Simulation summary

Task: estimate the DFT-PBE result for aluminum antimonide (AlSb) (remark: doubtful).
Answer: mean electronic relative permittivity 12.08 and long-wavelength refractive index (mean over directions) 3.475
Experiment gives AlSb (F-43m) an electronic permittivity of 10.24 and a refractive index of 3.2 (298 K).

Task: estimate the r2SCAN0 result for TiSiC2 (space group P-4m2, #115).
Answer: computed band gap 2.61 eV

Q: What does DFT (LDA) give for In4Te2SeS (space group Cm, #8)?
A: The computed smallest direct gap is 0.554 eV.

Task: estimate the MACE-MPA-0 (machine-learned potential) result for AgCu3Ni2Sn2 (space group Amm2, #38).
Answer: lowest optical phonon at the zone centre (negative if imaginary) 53.08 cm⁻¹

Task: estimate the DFT-PBEsol result for L12 MnPt3 (space group Pm-3m, #221) (at 3 GPa).
Answer: lattice constant a 3.857 Å, density 18.53 g/cm³, mean distance to the nearest neighbour 2.727 Å, shortest distance from Mn to its first shell of neighbours 2.727 Å, longest distance from Mn to its first shell of neighbours 2.727 Å and change in volume -1.156 %
In the lab, MnPt3 (cP4, Pm-3m) at ambient pressure shows a = 3.9 Å.

Task: estimate the DFT-r2SCAN result for platinum monogermanide (PtGe) (space group P2_13, #198).
Answer: density of states within about 0.4 eV of the Fermi level 0.279 states/eV per atom and highest zone-centre vibration of the computed cell 183.7 cm⁻¹

Task: estimate the DFT-PBEsol result for InAlO3 (space group R3, #146) (-1% biaxial strain parallel to (0001)).
Answer: volume 11.1 Å³ per atom

Q: What does DFT-PBE give for HfWO4 (space group Cmmm, #65)?
A: The density of states within about 0.2 eV of the Fermi level is 0.747 states/eV per atom.

Task: estimate the DFT-PBEsol result for SrPbRu2O6 (space group I-42m) (+1% biaxial strain in the (110) plane).
Answer: strain normal to the (110) plane -0.825 %

Task: estimate the MACE-MPA-0 (machine-learned potential) result for Zr2TiTaSi8 (space group P2, #3) (shear strain of +3.38% between the [100] and [010] directions).
Answer: energy relative to the unstrained cell 4.128 meV/atom and shear stress 2.569 GPa

Task: estimate the DFT-PBEsol result for LiMnF3 (space group R-3, #148) (-1% biaxial strain parallel to (11-20)).
Answer: net moment 0.00 μB per atom

Q: What does r2SCAN+rVV10 give for Hf2Si3C5 (space group R3m) (remark: doubtful: it includes the strain energy of another functional's geometry)?
A: The energy of formation is 0.37 eV per atom.

Task: estimate the PBE+U result for La2PbTiO6 (space group R-3, #148).
Answer: mean electron mass 2.52 electron masses

Task: estimate the DFT-PBE result for K6TaNbO16 (space group C2, #5) ((001) in-plane biaxial strain of -3%, no out-of-plane cell relaxation) (remark: doubtful).
Answer: mean electron mass 3.68 electron masses

Q: What does GFN1-xTB (tight binding) give for 3R-tungsten disulfide (space group R3m, #160)?
A: The bulk modulus is 62 GPa.
In the lab, WS2 (P63/mmc) shows a bulk modulus of 61 GPa.

Q: What does PBE+D3(BJ) give for Al3Ga3N4Sb2 (space group Amm2, #38)?
A: The volume is 16.2 Å³ per atom.

Task: estimate the GW (G0W0 from LDA) result for BaMg2P2 (space group P-3m1) (+2.4% biaxial strain in the (10-10) plane, other dimensions held).
Answer: computed smallest direct gap 2.267 eV

Task: estimate the DFT (LDA) result for AgSbSSe (space group R3m, #160) (in the unit cell of AgAuSSe).
Answer: density of states within about 0.2 eV of the Fermi level 0.570 states/eV per atom and mean Fermi velocity 4.250 10⁵ m/s

Q: What does DFT-PBE give for RuCoNiSi6 (space group P3m1, #156) (+0.75% biaxial strain parallel to (0001))?
A: The volume is 13.9 Å³ per atom.

Q: What does DFT-PBE give for NbSiC2 (space group P3m1, #156) (+2.4% biaxial strain parallel to (11-20))?
A: The lattice constant a is 3.266 Å, the lattice constant c is 11.28 Å, the density is 4.710 g/cm³, the mean distance to the nearest neighbour is 1.992 Å, the shortest distance from Nb to its first shell of neighbours is 2.047 Å and the longest distance from Nb to its first shell of neighbours is 2.236 Å.

Task: estimate the DFT-PBEsol result for CdHgSSe (space group P3m1, #156).
Answer: bulk modulus 55 GPa

Task: estimate the DFT (LDA) result for Li4Cr3NiO8 (space group R-3m, #166) (remark: not the ground state).
Answer: largest spin moment on one atom 2.516 μB

Task: estimate the Stillinger-Weber (force field) result for zinc telluride (ZnTe) (-4.5% strain applied along the [110] axis).
Answer: energy relative to the unstrained cell 11.21 meV/atom and uniaxial stress, positive in tension -3.177 GPa

Task: estimate the DFT (LDA) result for CdIn2SnO6 (space group P-6m2, #187).
Answer: energy of formation -1.56 eV per atom

Q: What does DFT-PBE give for paraelectric lithium niobate (space group R-3c, #167) (remark: doubtful: it includes the strain energy of another functional's geometry)?
A: The energy of formation is -2.51 eV per atom.
In experiments on LiNbO3 (rhombohedral, R3c), the formation enthalpy is -2.782 eV/atom (powder, 298 K, oxide melt solution calorimetry with thermochemical cycle).

Q: What does r2SCAN+rVV10 give for rhombohedral graphite (carbon) (space group R-3m, #166) (-2% biaxial strain parallel to (0001))?
A: The computed band gap is 0.00 eV.
Measurements on unstrained C (diamond, Fd-3m) find a band gap of 5.48 eV (CVD).

Task: estimate the PBE+U result for La3Cr5TiO14 (space group P321, #150).
Answer: volume 13.4 Å³ per atom

Task: estimate the DFT-r2SCAN result for Ba10InAl10Bi (space group Pmm2) (+2.4% biaxial strain in the (001) plane).
Answer: volume 34.1 Å³ per atom

Task: estimate the DFT-PBE result for GaAl3In2N6 (space group P3m1, #156).
Answer: hole mass (harmonic mean over directions) 0.667 m_e

Task: estimate the WC result for CoCuAl (space group Imma, #74).
Answer: density of states within about 0.2 eV of the Fermi level 0.574 states/eV per atom, spin polarisation near the Fermi level -27.35 % and largest spin moment on one atom 0.950 μB

Task: estimate the MACE-MPA-0 (machine-learned potential) result for luzonite-type In3GaAs4 (space group P-43m, #215).
Answer: energy of formation -0.26 eV per atom

Q: What does rVV10 give for 1T-TiSSe?
A: The density of states at the Fermi level is 0.215 states/eV per atom and the mean Fermi velocity is 2.903 10⁵ m/s.